First-principles data

germanium monoxide [Pca2₁, no. 29] / TM / theoretical band gap 1.92 eV
M-yttrium tantalate [C2/c, no. 15], carbon incorporated on the oxygen sublattice (CO) (3-fold site), doped with 12.5% carbon / PBEsol+SOC (remark: doubtful) / theoretical widest gap near the Fermi level 1.278 eV; vs expt.: undoped YTaO4 (C2/c): band gap 5.0 eV (transmittance)
VPd₅Au₂ [I4/mmm, no. 139] / PET-OMat-S (machine-learned potential) / formation energy -0.20 eV/atom
Au₂Sn₃(112̄0) surface [R3̄c, no. 167], thickness t = 10.9 Å / r2SCAN meta-GGA / density of states within about 0.2 eV of the Fermi level 0.479 states/eV per atom
ordered Mg₀.₂₅Cd₀.₇₅Se [P4̄3m, no. 215] / SCAN / volume 27.9 Å³/atom
NbV₂W₃Mo₆ [Cmmm, no. 65] / r²SCAN+SOC / density of states within about 0.4 eV of the Fermi level 0.526 states/eV per atom
CdIrAl2 [Cmcm] / GGA-PBEsol / volume 17.0 Å³/atom
CoIr₃Sb₄P₄ [P1, no. 1] / DFT-LDA (remark: doubtful: it includes the strain energy of another functional's geometry) / formation energy -0.52 eV/atom